First-principles data

TaNbAsP in Imm2 was studied in MACE-MPA-0 (machine-learned potential), where its shear modulus (VRH average) equals 112.6 GPa and its Hill Young's modulus E<sub>H</sub> equals 284.8 GPa.
SnSi2Ge3 in Imm2 was studied in HSE06@PBE, where its computed minimum direct energy gap equals 1.133 eV.
In<sub>2</sub>Pt<sub>8</sub>As in P4/mmm, #123 was studied in r2SCAN, where its average DOS within approximately ±0.4 eV of the Fermi level equals 0.444 states/eV per atom.
Within revTPSS, a B<sub>C</sub> center in Si<sub>2</sub>CGe in P6<sub>3</sub>mc, #186 (1-in-8 replacement) is found to have an average DOS within approximately ±0.4 eV of the Fermi level of 0.148 states/eV per atom.
Within PBE+D3(BJ), ordered InAs<sub>0.6</sub>Sb<sub>0.4</sub> in Cm, #8 (remark: doubtful: it includes the strain energy of another functional's geometry) is found to have a heat of formation of -0.12 eV/atom.
The (11-20) surface of ordered Hf<sub>0.5</sub>Zr<sub>0.5</sub>Se<sub>2</sub> in R-3m, #166 (9.9 Å thick film) was studied in PBEsol, where its surface energy σ equals 0.01 J/m².
Within r2SCAN+D3(BJ), a 2D slab of ZrHf<sub>2</sub>S<sub>4</sub>Se<sub>2</sub> in C2/m, #12 (layer count 1) (remark: doubtful) is found to have a m<sub>e</sub>* of 0.46 m0.
The (001) surface of cubic Na<sub>3</sub>PS<sub>4</sub> (17.3 Å thick film) was studied in PBE0@PBE, where its ionization potential (IP) equals 6.81 eV.
The (11-20) surface of Al<sub>2</sub>InCaAs in P3m1, #156 (6.6 Å thick film) was studied in PBE, where its surface energy σ equals 0.43 J/m².
Within PBE+D3, a neutral N vacancy (site 2 of 2) in β-Si3N4 in P63/m (28-atom cell, Si-rich) (remark: doubtful: it includes the strain energy of another functional's geometry) is found to have a defect formation energy of 3.36 eV.
Ga<sub>3</sub>In<sub>2</sub>As<sub>3</sub>N<sub>2</sub> in C2, #5 was studied in r2SCAN, where its mixing energy relative to In<sub>2</sub>Ga<sub>3</sub>As<sub>5</sub> and In<sub>2</sub>Ga<sub>3</sub>N<sub>5</sub> in the C2 structure equals 129.4 meV per atom.
The (111) surface of vacancy-ordered double perovskite TiRb<sub>2</sub>Cl<sub>6</sub> in Fm-3m, #225 (11.4 Å thick film) was studied in LDA, where its computed energy band gap equals 2.10 eV.
Within HSE06@PBE, the (010) surface of GaIn<sub>2</sub>P<sub>2</sub>As in Imm2, #44 (12.3 Å thick film) is found to have a CBM depth below vacuum of 3.82 eV.
Within r2SCAN, a neutral Si vacancy in FeB-type TiSi in Pnma (32-atom cell) is found to have an avg. 1NN radial relaxation around the defect (+ outward, − inward) of -0.016 Å and a largest displacement of a host atom of 0.122 Å.
A neutral Va<sub>W</sub> center in WTiAs<sub>2</sub> in Imm2, #44 (biaxial ε<sub>∥</sub> = +1% on (010) ≡ {100}_tet, 36 atoms/cell, μ<sub>i</sub> from the pure elements) was studied in MACE-MPA-0 (machine-learned potential), where its defect formation energy equals 0.31 eV.
Within PET-OMAD-S (machine-learned potential), the (010) surface of Si2GeN4 in P21/m (4.4 Å film) is found to have a surface energy σ of 2.66 J/m².
Within LDA, the (110) surface of Heusler Co<sub>2</sub>MnSi in Fm-3m, #225 (3.9 Å thick film) is found to have a surface energy σ of 2.61 J/m².
Within PBE, Ni2Cu in P-3m1 is found to have a heat of formation of 0.02 eV/atom.
Within SCAN, ordered Si<sub>0.5</sub>Ge<sub>2.5</sub>N<sub>4</sub> in Pm, #6 is found to have a computed maximum gap around the Fermi energy of 2.973 eV and a computed HOMO-LUMO energy gap ΔE<sub>HL</sub> of 2.973 eV.
A neutral Va<sub>Al</sub> center (site 2 of 2) in Al<sub>2</sub>InSc<sub>3</sub>N<sub>6</sub> in P3m1, #156 (supercell of 48 atoms) was studied in PBEsol, where its avg. 1NN radial relaxation around the defect (+ outward, − inward) equals 0.132 Å and its largest displacement of a host atom equals 0.159 Å.
The (11-20) surface of ordered GaP<sub>0.5</sub>As<sub>0.5</sub> in P3m1, #156 (4.0 Å thick film) was studied in HSE06@PBE, where its computed energy band gap equals 2.59 eV. Experiment gives bulk GaP0.5As0.5 (alloy, F-43m) a band gap of 2.0 eV (300 K).
Within rSCAN, a neutral Va<sub>Si</sub> center in Ru<sub>2</sub>YSi<sub>2</sub> in I4/mmm, #139 (supercell of 25 atoms) is found to have an average DOS within approximately ±0.4 eV of the Fermi level of 0.632 states/eV per atom.
A 2D slab of Pb<sub>2</sub>CdBr<sub>6</sub> was studied in WC (remark: doubtful: it includes the strain energy of another functional's geometry), where its enthalpy of mixing from the two-dimensional end members PbBr<sub>2</sub> and CdBr<sub>2</sub> of the same structure type equals 5.768 meV per atom.
Within GFN1-xTB (tight binding), Al<sub>2</sub>Ga<sub>4</sub>AsP<sub>5</sub> in P1, #1 is found to have a shear modulus (VRH average) of 36.68 GPa, a Hill Young's modulus E<sub>H</sub> of 92.84 GPa, a maximum zone-centre vibrational frequency of the computational cell of 386.8 cm-1, a mixing energy relative to Ga<sub>2</sub>AlP<sub>3</sub> and Ga<sub>2</sub>AlAs<sub>3</sub> in the Cc structure of -13.10 meV per atom, a Hill-averaged Poisson ratio of 0.266 and a Vickers hardness predicted by an empirical model of 5.539 GPa.
SnMg<sub>4</sub>SiO<sub>8</sub> in F-43m, #216 was studied in PBE, where its elastic Debye temperature θ<sub>D</sub> equals 647.8 K.
NiPdGeSi in Pmc2<sub>1</sub>, #26 was studied in PET-OMat-S (machine-learned potential) (remark: without LO-TO splitting), where its top zone-centre optical mode equals 346 cm-1.
AuPdSn2 in P-3m1 was studied in PBE, where its lattice parameter along the a axis equals 4.223 Å, its unit cell dimension c equals 5.703 Å, its ρ<sub>calc</sub> equals 10.20 g/cm^3, its average nearest-neighbor distance equals 2.800 Å and its minimum atomic pair distance r<sub>min</sub> equals 2.782 Å.
Within PBEsol, a neutral O vacancy in Sc2O2S in P63/mmc (30-atom cell) is found to have a computed maximum gap around the Fermi energy of 1.404 eV and a computed HOMO-LUMO energy gap ΔE<sub>HL</sub> of 0.541 eV.
A sheet of TiOBr in Pmmn (2 layers) was studied in r2SCAN+rVV10 (remark: doubtful), where its cleavage energy E<sub>cl</sub> equals 0.24 J/m².
TlGaSeTe in P3m1 was studied in LDA (remark: doubtful: it includes the strain energy of another functional's geometry), where its heat of formation equals -0.20 eV/atom.
Within PBEsol+D3, the (0001) surface of trigonal Te in P3121 (8.0 Å film) (remark: doubtful: it includes the strain energy of another functional's geometry) is found to have a surface energy σ of 0.97 J/m².
Within PBEsol, a neutral Li<sub>i</sub> center in Mg<sub>4</sub>SSe<sub>2</sub>Te in Cm, #8 (32 atoms per supercell, pure elements as reference) (remark: doubtful) is found to have a defect formation energy of 0.38 eV.